Simulation summary

With DFT-r2SCAN, we obtain for Nb3TiS6 (P6322) a total magnetic moment per atom of 0.10 μ_B/atom.

With r2SCAN+rVV10, we obtain for YbBiCl6 (C2) a total magnetic moment per atom of 0.00 μ_B/atom.

With r2SCAN+rVV10, we obtain for PaGa2PbBr8 (P2/m) a total magnetic moment per atom of 0.08 μ_B/atom.

In experiments on AuEuAs (P63/mmc), the saturation moment per atom is 2.167 μB (in a saturating field, in the basal plane, 2 K, magnetisation isotherm). With DFT-r2SCAN, we obtain for AuEuAs (P63/mmc) a total magnetic moment per atom of 2.33 μ_B/atom.